Compound, Space group, Case, Functional, Result, experimental value
CoGe₅₃, F4̄3m, -, r²SCAN, G-modulus 50 GPa; Young's modulus of elasticity 122 GPa, -
ordered In₀.₅Ga₀.₅As₀.₅P₀.₅, R3m, -, r2SCAN+rVV10, splitting between the lowest and next conduction bands at the conduction band minimum 1.27 eV; smallest separation ΔE_min to the next band for near-edge hole states 0.00 eV; mh* along the lightest direction 0.26 m_0; hole effective mass in the heaviest direction 1.28 m_0; abs(Ev↑ − Ev↓) 0.00 eV; energy separation between the highest and second-highest valence bands at the VBM k-point 0.00 eV, -
Bi25O38, P1, -, r²SCAN, atomic volume 17.4 Å³ per atom, -
AcH2I, P-3m1, Te on I's site, "r2SCAN+rVV10, against HSE06's band edges", depth of the donor charge transition level from the CBM 1.97 eV; acceptor ionization energy ΔEA from the valence band edge 1.54 eV; depth of the defect's deepest level from the nearer band edge 1.54 eV, -
LiYSc₂Te₄, I4/mmm, -, r2SCAN+rVV10, mass density 5.50 g/cc; signed distance to the hull of all other phases (positive above) 46 meV atom⁻¹; cohesive energy of the solid 4.45 eV/atom; density of states at the Fermi level 0.48 per eV per atom, -
α-gallium mononitride(101̄0) surface, -, -, r2SCAN+rVV10, depth of the conduction band minimum below the vacuum level in semilocal DFT 3.66 eV; semilocal ionization energy 6.02 eV, "electron affinity = 4.06 eV ((10-10) face, scanning tunnelling spectroscopy in vacuum); GaN (P63mc): ionisation energy = 7.5 eV (p-type; sum of electron affinity and band gap)"
BiTiO₃Cl, C2/m, -, HSE, calculated VBM–CBM gap 3.81 eV, -
ZnBeGe2N4, I-4, -, "HSE06 with spin-orbit coupling where it matters, at 300 K", electron density-of-states effective mass (HSE06) 0.28 m_0, -